{"compound": "CuO", "space_group": "P42/mmc", "system": "-2.25% (001) biaxial strain", "method": "PBE", "lattice parameter along the a axis [Å]": 2.891, "length of lattice vector c [Å]": 5.270, "ρ [g/cm³]": 6.000, "average distance from each atom to its closest neighbor [Å]": 1.956, "shortest Cu–neighbor distance in the first coordination shell [Å]": 1.956, "longest Cu–neighbour distance in the first coordination sphere [Å]": 1.956, "experiment": "unstrained CuO (C2/c): density = 6.45 g/cm³ (298 K)"}
{"compound": "La5Pb3", "space_group": "P63/mcm", "method": "r²SCAN", "lattice parameter along the a axis [Å]": 9.585, "length of lattice vector c [Å]": 7.134, "ρ [g/cm³]": 7.699, "average distance from each atom to its closest neighbor [Å]": 3.329}
{"compound": "Zn2SnSiO6", "space_group": "R3", "method": "PBE", "lattice parameter along the a axis [Å]": 5.130, "length of lattice vector c [Å]": 13.44, "ρ [g/cm³]": 6.077, "average distance from each atom to its closest neighbor [Å]": 1.885, "shortest Zn–neighbor distance in the first coordination shell [Å]": 1.988, "longest Zn–neighbour distance in the first coordination sphere [Å]": 2.012}
{"compound": "YSc2In2N5", "space_group": "R3m", "method": "PBEsol", "lattice parameter along the a axis [Å]": 3.294, "length of lattice vector c [Å]": 39.42, "ρ [g/cm³]": 6.434, "average distance from each atom to its closest neighbor [Å]": 2.289}
{"compound": "Ge4TeSe3", "space_group": "R3m", "system": "pressure: 2 GPa", "method": "PBEsol", "lattice parameter along the a axis [Å]": 7.893, "length of lattice vector c [Å]": 9.836, "ρ [g/cm³]": 6.149, "average distance from each atom to its closest neighbor [Å]": 2.676, "shortest Ge–neighbor distance in the first coordination shell [Å]": 2.662, "longest Ge–neighbour distance in the first coordination sphere [Å]": 2.960}
{"compound": "Mg3Zn5O8", "space_group": "Pm", "method": "PBE", "lattice parameter along the a axis [Å]": 7.737, "unit-cell edge length b [Å]": 3.299, "length of lattice vector c [Å]": 7.738, "ρ [g/cm³]": 4.450, "average distance from each atom to its closest neighbor [Å]": 1.992, "conventional-cell β [degrees]": 94.43}
{"compound": "SrZnOsO4", "space_group": "I4mm", "system": "at 6 GPa", "method": "PBEsol", "lattice parameter along the a axis [Å]": 3.748, "length of lattice vector c [Å]": 12.29, "ρ [g/cm³]": 7.835, "average distance from each atom to its closest neighbor [Å]": 1.959, "shortest O–neighbor distance in the first coordination shell [Å]": 1.874, "longest O–neighbour distance in the first coordination sphere [Å]": 2.127}
{"compound": "InMn7O12", "space_group": "C2/m", "method": "PBE+U", "lattice parameter along the a axis [Å]": 10.43, "unit-cell edge length b [Å]": 7.708, "length of lattice vector c [Å]": 7.433, "conventional-cell β [degrees]": 134.1}
{"compound": "Ni2SSe", "space_group": "P-6m2", "method": "PBEsol", "lattice parameter along the a axis [Å]": 3.522, "length of lattice vector c [Å]": 5.119, "ρ [g/cm³]": 6.896, "average distance from each atom to its closest neighbor [Å]": 2.390}
{"compound": "TaReS2Te2", "space_group": "P3m1", "system": "-0.75% (0001) biaxial strain", "method": "PBE+D3(BJ)", "lattice parameter along the a axis [Å]": 3.369, "length of lattice vector c [Å]": 12.55, "ρ [g/cm³]": 9.242, "average distance from each atom to its closest neighbor [Å]": 2.530, "shortest Ta–neighbor distance in the first coordination shell [Å]": 2.457, "longest Ta–neighbour distance in the first coordination sphere [Å]": 2.767}
{"compound": "H4CoO2BrCl", "space_group": "Cm", "system": "no spin", "method": "PBE", "lattice parameter along the a axis [Å]": 7.824, "length of lattice vector c [Å]": 3.598, "ρ [g/cm³]": 3.022, "average distance from each atom to its closest neighbor [Å]": 1.400}
{"compound": "Li3In2Bi2", "space_group": "C2/m", "method": "PBEsol", "lattice parameter along the a axis [Å]": 13.60, "unit-cell edge length b [Å]": 4.508, "length of lattice vector c [Å]": 5.647, "ρ [g/cm³]": 6.860, "average distance from each atom to its closest neighbor [Å]": 2.806, "conventional-cell β [degrees]": 110.8}
{"compound": "NiZn5O6", "space_group": "P3m1", "method": "PBEsol", "lattice parameter along the a axis [Å]": 3.226, "length of lattice vector c [Å]": 15.60, "ρ [g/cm³]": 5.690, "average distance from each atom to its closest neighbor [Å]": 1.962, "shortest Zn–neighbor distance in the first coordination shell [Å]": 1.966, "longest Zn–neighbour distance in the first coordination sphere [Å]": 1.992}
{"compound": "epsilon-Cu3Sn", "space_group": "Pmmn", "system": "+1.2% (001) biaxial strain", "method": "PBEsol", "lattice parameter along the a axis [Å]": 4.315, "unit-cell edge length b [Å]": 5.509, "length of lattice vector c [Å]": 4.701, "ρ [g/cm³]": 9.194, "average distance from each atom to its closest neighbor [Å]": 2.603, "shortest Sn–neighbor distance in the first coordination shell [Å]": 2.705, "experiment": "Cu3Sn (Pmmn): a = 4.32, b = 5.49, c = 4.74 Å (diffraction, on the paper's own axes); unstrained Cu3Sn (orthorhombic Cu3Ti type, Pmmn): density = 8.9 g/cm³"}
{"compound": "AuAg3In", "space_group": "R3m", "system": "+3% biaxial strain in the (0001) plane", "method": "PBEsol", "lattice parameter along the a axis [Å]": 3.060, "length of lattice vector c [Å]": 34.12, "ρ [g/cm³]": 11.45, "average distance from each atom to its closest neighbor [Å]": 2.855, "shortest In–neighbor distance in the first coordination shell [Å]": 2.948, "longest In–neighbour distance in the first coordination sphere [Å]": 3.060}
{"compound": "hexagonal InGaO3", "space_group": "P63/mmc", "system": "at 3 GPa", "method": "PBEsol", "lattice parameter along the a axis [Å]": 3.312, "length of lattice vector c [Å]": 12.00, "ρ [g/cm³]": 6.775, "average distance from each atom to its closest neighbor [Å]": 1.981, "shortest Ga–neighbor distance in the first coordination shell [Å]": 1.912, "longest Ga–neighbour distance in the first coordination sphere [Å]": 1.951, "experiment": "InGaO3 (P63/mmc) at ambient pressure: a = 3.31, c = 12.039 Å (diffraction)"}
{"compound": "Sn2GeSe6", "space_group": "C2/m", "system": "+1.2% (001) biaxial strain", "method": "PBE+D3(BJ)", "lattice parameter along the a axis [Å]": 13.83, "unit-cell edge length b [Å]": 3.812, "length of lattice vector c [Å]": 8.805, "ρ [g/cm³]": 5.790, "average distance from each atom to its closest neighbor [Å]": 2.649, "shortest Ge–neighbor distance in the first coordination shell [Å]": 2.580}
{"compound": "SnF2", "space_group": "P41212", "system": "starting from the P41212 structure", "method": "PBE", "lattice parameter along the a axis [Å]": 5.246, "length of lattice vector c [Å]": 8.459, "ρ [g/cm³]": 4.471, "average distance from each atom to its closest neighbor [Å]": 2.136, "smallest separation between any tin atom and another atom [Å]": 2.136, "experiment": "SnF2 (monoclinic, C2/c): density = 4.87 g/cm³ (single crystal)"}
{"compound": "Co2Ni2GeSi3", "space_group": "Pm", "system": "-1.5% biaxial strain in the (100) plane", "method": "PBEsol", "lattice parameter along the a axis [Å]": 5.299, "unit-cell edge length b [Å]": 3.107, "length of lattice vector c [Å]": 5.701, "ρ [g/cm³]": 6.937, "average distance from each atom to its closest neighbor [Å]": 2.265, "shortest Si–neighbor distance in the first coordination shell [Å]": 2.234}
{"compound": "Pt2SnSi", "space_group": "Pmn21", "system": "-2% (001) biaxial strain", "method": "r²SCAN", "lattice parameter along the a axis [Å]": 3.529, "unit-cell edge length b [Å]": 6.163, "length of lattice vector c [Å]": 6.235, "ρ [g/cm³]": 13.15, "average distance from each atom to its closest neighbor [Å]": 2.540, "shortest Pt–neighbor distance in the first coordination shell [Å]": 2.454}
{"compound": "Pb3S2Te", "space_group": "I4/mmm", "method": "LDA", "lattice parameter along the a axis [Å]": 4.290, "length of lattice vector c [Å]": 18.04, "ρ [g/cm³]": 8.136, "average distance from each atom to its closest neighbor [Å]": 2.921}
{"compound": "PrNi9Tl2", "space_group": "R-3m", "method": "PBE", "lattice parameter along the a axis [Å]": 5.020, "length of lattice vector c [Å]": 23.70}
{"compound": "Mn2Co2OF6", "space_group": "Fd-3m", "method": "PBE+U", "lattice parameter along the a axis [Å]": 10.25}
{"compound": "Lu2CdS4", "space_group": "Fd-3m", "method": "LDA", "lattice parameter along the a axis [Å]": 10.87, "ρ [g/cm³]": 6.117, "average distance from each atom to its closest neighbor [Å]": 2.537, "experiment": "a = 11 Å (spinel), density = 5.91 g/cm³ (spinel, calculated from lattice parameters)"}
{"compound": "Hf3NiSi4", "space_group": "Pm", "system": "pressure: 7.5 GPa", "method": "PBEsol", "lattice parameter along the a axis [Å]": 5.035, "unit-cell edge length b [Å]": 3.760, "length of lattice vector c [Å]": 6.469, "ρ [g/cm³]": 9.767, "average distance from each atom to its closest neighbor [Å]": 2.446, "average distance from the Hf site to its first coordination shell [Å]": 2.851}
{"compound": "InGa4AlN6", "space_group": "P3m1", "method": "PBEsol", "lattice parameter along the a axis [Å]": 3.222, "length of lattice vector c [Å]": 15.83, "ρ [g/cm³]": 5.889, "average distance from each atom to its closest neighbor [Å]": 1.945, "shortest Al–neighbor distance in the first coordination shell [Å]": 1.892, "longest Al–neighbour distance in the first coordination sphere [Å]": 1.942}
{"compound": "Cs2CaSnBr6", "space_group": "P4/mmm", "system": "pressure: 1 GPa", "method": "PBE", "lattice parameter along the a axis [Å]": 5.756, "length of lattice vector c [Å]": 11.51, "ρ [g/cm³]": 3.936, "average distance from each atom to its closest neighbor [Å]": 3.097, "shortest Sn–neighbor distance in the first coordination shell [Å]": 2.878, "longest Sn–neighbour distance in the first coordination sphere [Å]": 2.927}
{"compound": "TaAs", "space_group": "I41md", "system": "-0.75% (001) biaxial strain", "method": "LDA", "lattice parameter along the a axis [Å]": 3.383, "length of lattice vector c [Å]": 11.63, "ρ [g/cm³]": 12.76, "average distance from each atom to its closest neighbor [Å]": 2.577, "shortest Ta–neighbor distance in the first coordination shell [Å]": 2.577, "longest Ta–neighbour distance in the first coordination sphere [Å]": 2.579, "experiment": "unstrained TaAs (body-centred tetragonal, I41md): a = 3.437, c = 11.656 Å (earlier structural studies)"}
{"compound": "MoReS3Te", "space_group": "P3m1", "method": "PBE+D3(BJ)", "lattice parameter along the a axis [Å]": 3.175, "length of lattice vector c [Å]": 12.70, "ρ [g/cm³]": 7.578, "average distance from each atom to its closest neighbor [Å]": 2.454}
{"compound": "Ni3Fe", "space_group": "R-3m", "method": "PBEsol", "lattice parameter along the a axis [Å]": 2.460, "length of lattice vector c [Å]": 24.18, "ρ [g/cm³]": 9.114, "average distance from each atom to its closest neighbor [Å]": 2.460, "shortest Fe–neighbor distance in the first coordination shell [Å]": 2.460, "longest Fe–neighbour distance in the first coordination sphere [Å]": 2.463}
{"compound": "InAlNSb", "space_group": "P3m1", "method": "PBE", "lattice parameter along the a axis [Å]": 3.940, "length of lattice vector c [Å]": 6.609, "ρ [g/cm³]": 5.188, "average distance from each atom to its closest neighbor [Å]": 2.175}
{"compound": "CaCdZn2O4", "space_group": "Amm2", "system": "+3% biaxial strain in the (010) plane", "method": "PBEsol", "lattice parameter along the a axis [Å]": 3.537, "unit-cell edge length b [Å]": 7.609, "length of lattice vector c [Å]": 8.917, "ρ [g/cm³]": 4.805, "average distance from each atom to its closest neighbor [Å]": 2.045, "shortest Zn–neighbor distance in the first coordination shell [Å]": 1.989}